Calculated properties

- HgSn3Te3Se (space group Amm2): PBEsol elastic Debye temperature θD 166.3 K
- CaCoF6 (space group R-3m): r²SCAN ΔEf -2.68 eV per atom
- Mn2CoGe (space group No. 216): PBEsol+SOC (remark: doubtful) magnetic moment per atom 0.73 μB/atom [measured: saturation moment per atom 0.7475 μB (polycrystal, 5 K, SQUID)]
- MgNiAl2 (space group Cmcm): LDA cell volume per atom 15.0 Å3/atom
- Hf2TaSe4Te2 (space group No. 156), [1-100] axis strained uniaxially by +0.5%: r2SCAN+D3(BJ)-ATM near-Fermi-level density of states (DOS, window half-width ≈ 0.2 eV) 0.349 states/eV per atom, E_strained − E_unstrained 0.203 meV atom⁻¹, stress along the uniaxial loading direction (positive for tension) 0.503 GPa
- D022 TaPd3, +3.6% strain along [100], no Poisson relaxation: WC near-Fermi-level density of states (DOS, window half-width ≈ 0.2 eV) 0.390 states/eV per atom, mean Fermi velocity ⟨vF⟩ 5.010 10⁵ m/s
- SiGe (space group No. 186): PET-OMat-S (machine-learned potential) (remark: without LO-TO splitting) highest phonon wavenumber at q = 0 (without LO–TO splitting) 398 cm-1 [measured: Si0.5Ge0.5 (diamond-type random alloy, Fd-3m): highest zone-centre phonon 490 cm⁻¹ (film, 300 K, Raman scattering)]
- CuRhPt4Al6 (space group I4/mmm): PET-OMat-S (machine-learned potential) K0 136 GPa
- Zr5TiN6 (space group No. 187): r²SCAN ab-plane electron-phonon resistivity at room temperature 37.89 uOhm cm, phonon-limited resistivity along the c axis at room temperature 11.70 uOhm cm, electron-phonon mass enhancement parameter λ 0.429, electron MFP at room temperature 7.274 nm
- Cs2Li4PSb (space group No. 25): r²SCAN directionally averaged hole effective mass (harmonic mean) 0.429 mₑ
- Cs3NaTe (space group Pm-3m): SOGGA ΔEf -0.47 eV per atom
- Fr2RhF5 (space group No. 123): PBEsol transverse elastic wave velocity in the polycrystal 1.471 km/s, elastic Debye temperature θD 172.6 K